crystal, space group, system, experiment, theory, remark, result
tetragonal Ca1 Co1 Ge2 Pd1, "I4̄m2, No. 119", -, -, r²SCAN, -, lattice constant a 4.160 Å; lattice constant c 10.17 Å; density 6.617 g/cm³; mean distance to the nearest neighbour 2.585 Å
Ag2Co5Cu, Cmmm, -, -, HSE, -, net magnetic moment 1.22 μB per atom
tetragonal Ag1 Au1 Ti1, "I4mm, No. 107", -, -, HSE, -, density of states within about 0.2 eV of the Fermi level 0.330 states/eV per atom; spin polarisation near the Fermi level 30.63 %; largest spin moment on one atom 0.743 μB
MnCo3Ga4, P4/mmm, -, -, rMS-RPBEl, -, density of states within about 0.2 eV of the Fermi level 0.355 states/eV per atom; spin polarisation near the Fermi level 5.81 %; largest spin moment on one atom 2.611 μB
tetragonal Li2 Mg1 Se4 Sn1, "I4̄, No. 82", -, -, HSE, -, mean electron effective mass 0.32 electron masses
rhombohedral Ag1 Ba1 Ga1 Mg1, "R3m, No. 160", +2.4% strain applied along the [0001] axis, -, N12, -, volume 28.0 Å³ per atom
MgCuSn2Sb4, I-4, -, -, HSE, -, formation energy -0.05 eV per atom
TiS2, P42/nmc, -, TiS2 (C2/m): volume = 39.12 Å³/atom (diffraction), HSE06+D3(BJ), -, volume 22.7 Å³ per atom
trigonal Ge2 La1 Ni2 Zr1, "P3̄m1, No. 164", -, -, MACE-MPA-0 (machine-learned potential), -, bulk modulus 101 GPa
monoclinic Ce3 Co2 Zn2, "C2/m, No. 12", -, -, r²SCAN, -, shortest distance from Ce to its first shell of neighbours 2.434 Å; longest distance from Ce to its first shell of neighbours 3.091 Å
Hf2SiGe, Fm-3m, at 12 GPa, -, optB88-vdW, -, density of states within about 0.2 eV of the Fermi level 1.175 states/eV per atom; mean Fermi velocity 3.582 10⁵ m/s
orthorhombic S1 Se3 Sn2, "Pmn2₁, No. 31", -, -, SCAN+rVV10, doubtful, hole mass (harmonic mean over directions) 0.479 m_e